DFT results

ErPt3Al5 in Pnma | r2SCAN | imaginary dielectric function ε2 (interband only) at 3 eV 11 | imaginary dielectric function ε2 (interband only) at 5 eV 8.0
rhombohedral Na2LiVBr6 in R3, No. 146 | r²SCAN+U+rVV10 | average volume per atom 25.8 Å³ per atom
tetragonal CaYS2 in P4/mmm, No. 123 | r2SCAN | volume-normalized absorption cross section of a small nanosphere in water (400–700 nm) 20 μm²/μm³ | volume-normalized absorption cross section of a small nanosphere in water (700–1350 nm) 35 μm²/μm³
rhombohedral ordered Hg0.5Zn0.5O in R-3m, No. 166 | r2SCAN | number of electrons in occupied 5d states per Hg atom 9.6 | mean energy of the filled mercury 5d states measured from the valence band edge -7.23 eV | number of electrons in occupied 3d states per Zn atom 9.9 | mean energy of the filled zinc 3d states measured from the valence band edge -4.41 eV | number of electrons in occupied 2p states per O atom 5.2 | mean energy of the filled oxygen 2p states measured from the valence band edge -2.87 eV
anti-B-sesquioxide-type Mg3N2 | r²SCAN shifted to the HSE06 gap | long-wavelength refractive index 2.19 | high-frequency dielectric constant 4.80 | optical constant n at 589 nm 2.31 | birefringence Δn at long wavelengths 0.119 | birefringence Δn at 589 nm 0.141 | direct absorption edge (α = 1 μm⁻¹) 2.72 eV [expt.: Mg3N2 (Ia-3): refractive index = 2.3 (film, at 886 nm, spectroscopic ellipsometry)]
monoclinic Na3RuBr7 in Cm, No. 8 | r²SCAN+rVV10 | valence-band separation Ev1 − Ev2 within the VBM spin channel 0.44 eV
tetragonal CuGeAs2 in I-42d, No. 122 | r2SCAN | free-carrier plasma frequency 4.14 eV | root-mean-square Fermi velocity 5.12 ×10⁵ m/s | product of electrical resistivity ρ and carrier mean free path λ 16.8 ×10⁻¹⁶ Ω m² | lowest free-carrier plasma energy 4.05 eV | largest principal value of ωp 4.33 eV | best-axis ρλ 15.7 ×10⁻¹⁶ Ω m²
triclinic C17H12Cl2FeO in P-1, No. 2 | r²SCAN+rVV10 | average volume per atom 10.1 Å³ per atom